Calculated properties

Crystal	Symmetry	Case	observed	Functional	Remark	Result
rhombohedral Ga$_{7}$Te$_{10}$	No. 155	point defect $\mathrm{Ge_{Te}}$ (site 1 of 5), 1 in 20	-	evGW0@r2SCAN	-	calculated maximum gap around the Fermi energy 1.022 eV
monoclinic Ba$_{2}$Hf$_{3}$O$_{8}$	No. 12	point defect $\mathrm{P_{O}}$ (site 1 of 3), 1 in 16	-	revPBE0	-	calculated maximum gap around the Fermi energy 2.339 eV; calculated E$_{LUMO}$ − E$_{HOMO}$ 1.865 eV; M$_{tot}$ per cell 1 Bohr magnetons; maximum spin magnetic moment on a single atom 0.345 Bohr magnetons
hexagonal Zn$_{3}$S$_{2}$Te	No. 186	-	-	HSE	-	calculated maximum gap around the Fermi energy 1.245 eV; calculated E$_{LUMO}$ − E$_{HOMO}$ 1.245 eV
monoclinic Sr$_{2}$CaSnTe$_{4}$	No. 10	point defect $\mathrm{Al_{Sn}}$, 1 in 4	-	GGA-PBEsol	-	calculated maximum gap around the Fermi energy 0.743 eV; calculated E$_{LUMO}$ − E$_{HOMO}$ 0.000 eV
alpha-As2Te3	C2/m	-	band gap 1.0 eV (298 K)	GW (G₀W₀@r2SCAN)	-	calculated maximum gap around the Fermi energy 0.790 eV; calculated E$_{LUMO}$ − E$_{HOMO}$ 0.790 eV
monoclinic CsAuZnTe$_{2}$	No. 12	-	-	HSE	-	calculated maximum gap around the Fermi energy 2.156 eV; calculated E$_{LUMO}$ − E$_{HOMO}$ 2.156 eV
monoclinic HgZn$_{4}$STe$_{4}$	No. 8	point defect $\mathrm{Zn_{i}}$[0], 30-atom cell	-	r²SCAN	-	calculated maximum gap around the Fermi energy 0.719 eV; calculated E$_{LUMO}$ − E$_{HOMO}$ 0.719 eV
Ge6SSe4Te	P1	-	-	HSE	-	calculated maximum gap around the Fermi energy 0.490 eV; calculated E$_{LUMO}$ − E$_{HOMO}$ 0.490 eV
monoclinic Sc$_{4}$GaAl$_{2}$N$_{7}$	No. 8	point defect $\mathrm{Pb_{Sc}}$ (site 3 of 4), 1 in 12	-	HSE	-	calculated maximum gap around the Fermi energy 2.122 eV; calculated E$_{LUMO}$ − E$_{HOMO}$ 0.000 eV
wurtzite-stannite Cu$_{2}$CdSiS$_{4}$	-	point defect $\mathrm{Sn_{S}}$ (site 2 of 3), 1 in 16	undoped Cu2CdSiS4 (Pmn21): band gap 2.52 eV (powder, UV/Vis/NIR diffuse reflectance)	HISS	doubtful	calculated maximum gap around the Fermi energy 0.929 eV
monoclinic In$_{3}$GaAl$_{2}$P$_{6}$	No. 8	-	-	DD-RSH-CAM	-	calculated maximum gap around the Fermi energy 2.182 eV; calculated E$_{LUMO}$ − E$_{HOMO}$ 2.182 eV
GaNbO4	P2/c	Ta substituting for Nb, 1 in 8	-	HSE	-	calculated maximum gap around the Fermi energy 4.782 eV; calculated E$_{LUMO}$ − E$_{HOMO}$ 4.782 eV
cubic cobalt phosphoselenide	No. 198	point defect $\mathrm{Co_{P}}$[0], 48-atom cell	-	DD-r2SCANH	-	calculated maximum gap around the Fermi energy 1.319 eV; calculated E$_{LUMO}$ − E$_{HOMO}$ 1.319 eV
rhombohedral Sc$_{4}$InN$_{5}$	No. 166	point defect $\mathrm{V_{Sc}}$[0] (site 2 of 2), 30-atom cell	-	vdW-DF2	doubtful: the moment doesn't fit the electron count, so bands are partly filled on this k-mesh	calculated maximum gap around the Fermi energy 0.857 eV; calculated E$_{LUMO}$ − E$_{HOMO}$ 0.000 eV
trigonal Rb$_{2}$KRhCl$_{6}$	No. 164	-	-	N12	-	calculated maximum gap around the Fermi energy 1.899 eV; calculated E$_{LUMO}$ − E$_{HOMO}$ 1.899 eV
triclinic Cd$_{3}$STe$_{2}$	No. 1	point defect $\mathrm{I_{Te}}$ (site 1 of 4), 1 in 8	-	SG4	-	calculated maximum gap around the Fermi energy 0.221 eV; calculated E$_{LUMO}$ − E$_{HOMO}$ 0.000 eV
half-Heusler ZrNiGe	F-43m	Sb substituting for Ge, 1 in 8	-	r2SCAN-L	-	calculated maximum gap around the Fermi energy 0.735 eV; calculated E$_{LUMO}$ − E$_{HOMO}$ 0.000 eV
tetragonal silicon(IV) sulfide	-	point defect $\mathrm{Fe_{Si}}$, 25% Fe	-	vdW-DF2	-	calculated maximum gap around the Fermi energy 1.793 eV; calculated E$_{LUMO}$ − E$_{HOMO}$ 0.000 eV
monoclinic YGaO$_{3}$	No. 15	-	-	evGW0@r2SCAN	-	calculated maximum gap around the Fermi energy 5.626 eV; calculated E$_{LUMO}$ − E$_{HOMO}$ 5.626 eV
La2OS2	Ibam	As substituting for O, 1 in 6	-	HSE	-	calculated maximum gap around the Fermi energy 1.031 eV; calculated E$_{LUMO}$ − E$_{HOMO}$ 0.000 eV
Li2Ba2SbBi	P-6m2	Zn substituting for Li (next to 3 Bi), 1 in 8	-	HSE	-	calculated maximum gap around the Fermi energy 0.606 eV; calculated E$_{LUMO}$ − E$_{HOMO}$ 0.000 eV
triclinic Mo$_{2}$RuSe$_{4}$	No. 2	-	Mo2RuSe4 (Chevrel phase, R-3): band gap 1.3 eV	OFR2	-	calculated maximum gap around the Fermi energy 0.532 eV; calculated E$_{LUMO}$ − E$_{HOMO}$ 0.532 eV
monoclinic RbHgSbSe$_{3}$	No. 14	point defect $\mathrm{Au_{Hg}}$, 1 in 4	undoped RbHgSbSe3 (P21/c): optical gap 1.7 eV (roughly, at an unstated temperature, by diffuse reflectance)	GGA-PBEsol	-	calculated maximum gap around the Fermi energy 1.086 eV; calculated E$_{LUMO}$ − E$_{HOMO}$ 0.000 eV
monoclinic Mg$_{3}$Sn$_{2}$ZnO$_{6}$	No. 6	point defect $\mathrm{V_{Sn}}$[0] (site 1 of 2), 24-atom cell	-	GW (G₀W₀@PBE)	doubtful	calculated maximum gap around the Fermi energy 1.610 eV